HSE06 hybrid DFT gives TaSbO4 (P-1) a theoretical minimum direct energy gap of 3.76 eV and a theoretical band gap with SOC of 3.66 eV. Experiment gives TaSbO4 (phase not stated) a band gap of 3.7 eV (powder). Experiment gives TaSbO4 (Pna21) a band gap of 3.7 eV (powder, diffuse reflectance).
G0W0@PBEsol gives Fe4Zn5 (I4/mmm) an excited-electron lifetime at 2 eV from one-shot GW on top of PBEsol of 2.8 fs, an inelastic mean free path λ for electrons at 2 eV from one-shot GW with a PBEsol starting point of 1.5 nm, an inelastic mean free path λ for electrons at 5 eV from one-shot GW with a PBEsol starting point of 1.6 nm, a hole lifetime at 2 eV (G0W0 on PBEsol) of 3.4 fs, a hole inelastic mean free path at 2 eV (G0W0 on top of PBEsol) of 0.5 nm and a ratio of majority-spin to minority-spin electron inelastic mean free paths at 2 eV (G0W0 on PBEsol) of 12.2.
r2SCAN meta-GGA predicts that Sc2OsAu (Fm-3m) has a net spin moment of 0.00 μB per atom.
HSE06 hybrid DFT predicts that SnZnCu2Te3Se (P1) has a theoretical band-gap energy of 0.60 eV.
r2SCAN meta-GGA predicts that MgYLiTeO6 (P21) (non-spin-polarized) has a mass per unit volume of 5.06 g/cc and a cohesive energy of the solid of 5.13 eV per atom.
r2SCAN meta-GGA gives NiTh6C4 (Cmcm) a K0 of 101 GPa.
r2SCAN meta-GGA gives K2PdP2 (Cmcm) a max. principal κL (300 K, BTE, r2SCAN) of 1.45 W/m-K.
HSE06 hybrid DFT gives ZnCd4O5 (R-3m) a theoretical minimum direct energy gap of 1.22 eV, a theoretical band gap with SOC of 1.09 eV, a mass per unit volume of 8.01 g/cc and a ΔE vs. competing phases of 55 meV/atom. Experiment gives Cd0.8Zn0.2O (alloy, Fm-3m) an optical gap of 2.52 eV (film, Optical gap).
r2SCAN+rVV10 gives In4PtSr (Cmcm) a formation energy of -0.61 eV per atom.
the Boltzmann equation for a metal (on r2SCAN's electron-phonon coupling, with PBEsol's spin-orbit correction) gives InPtY (P-62m) an electron MFP at room temperature of 4.62 nm, a r2SCAN electron-phonon resistivity at room temperature, SOC-corrected where applicable of 50.55 uOhm cm, an electrical resistivity of a square nanowire 8 nm wide at room temperature (r2SCAN, with any SOC correction) of 34.7 uOhm cm, a r2SCAN Drude scattering time τ of electrons at room temperature, including any SOC correction of 8.1 fs, a ratio of worst-direction to best-direction resistivity in r2SCAN, after any SOC correction of 2.55 and a minimum over directions of the phonon-limited resistivity ρ at room temperature (r2SCAN, with SOC correction if any) of 30.07 uOhm cm.
derived from HSE06 and from r2SCAN's bands fitted to HSE06's (with spin-orbit coupling) gives Nb3TiO6 (R-3) a theoretical band gap with SOC of 1.39 eV.
r2SCAN meta-GGA gives La2Ni2Cd3 (Cmmm) a mass per unit volume of 7.67 g/cc, a ΔE vs. competing phases of 87 meV/atom, a cohesive energy of the solid of 3.18 eV per atom and a density of states at the Fermi energy of 0.59 per eV per atom.